Calculated properties

LiEr4Fe (F-43m) / PBE / volume: 25 Å³ per atom
orthorhombic TaPb₂YO₆ (Pmm2, no. 25) / PBE / volume: 16 Å³ per atom
In4ScAlN6 (P3m1), at 15 GPa / LDA / volume: 13 Å³ per atom
trigonal TiSnS₂Se₂ (P3m1, no. 156) / PBE+D3(BJ) / volume: 21 Å³ per atom
trigonal Nb₂ZrN₃ (P-3m1, no. 164) / PET-OMAD-S (machine-learned potential) / volume: 11 Å³ per atom
BaMgBiCl (P4/nmm), at 0.5 GPa / MACE-MPA-0 (machine-learned potential) / volume: 36 Å³ per atom
η-InCu₂ (P6₃/mmc, no. 194), at a pressure of 2.5 GPa / PBEsol / volume: 14 Å³ per atom
tetragonal Mn₂NCl (P-4m2, no. 115) / MACE-MPA-0 (machine-learned potential) / volume: 15 Å³ per atom
Te-I / PBE / volume: 35 Å³ per atom [measured: volume = 34.00 Å³/atom (diffraction)]
monoclinic ordered WS₀.₅Se₁.₅ (C2/m, no. 12), +1% equibiaxial strain in (100) / r2SCAN+D3(BJ) / volume: 20 Å³ per atom
Si2GeO6 (C222), +1.6% uniaxial strain along [100] / PBEsol / volume: 15 Å³ per atom
monoclinic ordered Sn₀.₂₅Ge₀.₂₅Si₀.₅O₂ (Pm, no. 6), -1.5% equibiaxial strain in (100) / SevenNet-l3i5 (machine-learned potential) / volume: 9 Å³ per atom
rhombohedral WIrLi₂O₆ (R-3, no. 148) / PET-OMat-S (machine-learned potential) / volume: 10 Å³ per atom
trigonal ordered Mg₀.₅Cd₀.₅Te (P3m1, no. 156), +1.5% equibiaxial strain in (0001) / PBEsol / volume: 34 Å³ per atom
rhombohedral BiSbTe₃ (R3m, no. 160), [1-100] axis strained uniaxially by -0.75% / PBE+D3(BJ) / volume: 32 Å³ per atom
hexagonal Ga₃Ti₂Hf₃ (P6₃/mcm, no. 193), -0.8% equibiaxial strain in (0001) / PBEsol / volume: 17 Å³ per atom
WMo3O12 (Pm), +3% biaxial strain in the (001) plane / rev-vdW-DF2 / volume: 13 Å³ per atom
orthorhombic GaSbSe₃ (Pnma, no. 62) / PET-OMat-S+D3(BJ) (machine-learned potential) / volume: 27 Å³ per atom
trigonal Sn₂AgPt (P-3m1, no. 164) / optB86b-vdW / volume: 22 Å³ per atom
moissanite-6H (SiC), initial symmetry P63mc, configuration 1 / r2SCAN+D3(BJ) / volume: 10 Å³ per atom [measured: volume = 10.36 Å³/atom (6-layer polytype, diffraction)]
monoclinic Pb₆OTe₅ (C2/m, no. 12), +2.4% equibiaxial strain in (001) / PBE / volume: 34 Å³ per atom
tetragonal ZnPb₂Se₃ (I4/mmm, no. 139) / MACE-MPA-0 (machine-learned potential) / volume: 29 Å³ per atom
Li4CoZnIn2 (R3m), -1.6% biaxial strain in the (10-10) plane / WC / volume: 15 Å³ per atom
NaCl-type BAs / GFN1-xTB (tight binding) / volume: 11 Å³ per atom [measured: BAs (F-43m): volume = 13.63 Å³/atom (diffraction)]